Calculated properties

beta-TiLi$_2$O$_3$ [C2/c, No. 15] was studied in r²SCAN, where its volume equals 8.8 Å³/atom. Measurements on it find a volume of 8.86 Å³/atom (diffraction).
Within r²SCAN, Pt$_2$Pd$_2$Te [Cmcm, No. 63] is found to have a volume of 18.7 Å³/atom.